Computed values

Within DFT-PBE, YPt2B [P6222] is found to have a cell volume per atom of 16 Å³/atom. Within r2SCAN+rVV10, Rb2WO4 [C2/m] is found to have a cell volume per atom of 20 Å³/atom. In the lab, it shows a volume of 20.38 Å³/atom (diffraction).